NbFeTe$_3$ (P2$_1$/m) by r2SCAN+rVV10 → energy gain of the lowest magnetic state found (collinear or noncollinear) over the trial's own order 0.0 meV per magnetic atom, noncollinear stabilization energy with the crystal structure held fixed 0.0 meV per magnetic atom, energy gain of noncollinear order over the lowest collinear state 0.0 meV per magnetic atom, noncoplanar stabilization energy relative to the most stable coplanar or collinear spin configuration 0.0 meV per magnetic atom, ΔE = E(FM) − E(lowest order, noncollinear included) 82 meV per magnetic atom, net magnetization μ₀M with unconstrained spin directions 0.00 T
TaTiAlO$_6$ (Pc) by DFT (r2SCAN) → formation energy -3.24 eV per atom
Bi$_2$Sr$_2$LiO$_6$ (P2$_1$) by DFT (r2SCAN) → density 6.88 g/cm^3, cohesive energy 4.38 eV per atom, DOS at the Fermi level 0.167 per eV per atom
C$_{14}$S$_4$F$_8$ (001) surface (P2$_1$/c) by r2SCAN+D4 → surface energy γ 0.08 J/m²
MnVO4 (Imma) by PBEsol+DMFT at 600 K, paramagnetic → largest equal-time local moment along one axis in DMFT 3.94 Bohr magnetons, largest long-lived local moment of the paramagnet along a single axis from dynamical mean-field theory 3.85 Bohr magnetons, theoretical energy gap of the paramagnetic state from dynamical mean-field theory 1.24 eV
CdCa$_4$O$_5$ (C2/m) by a fit to the RPA's screening (on r2SCAN's bands) → range-separation parameter of the model dielectric function 1.44 Å⁻¹
Fe2NiB (Pnma) by DFT (r2SCAN) → formation energy -0.15 eV per atom
SnMgN$_2$ (I$\bar{4}$2d) by DFT (r2SCAN) → theoretical band gap 1.51 eV; vs measured: SnMgN2 (alloy, Fm-3m): band gap 2.3 eV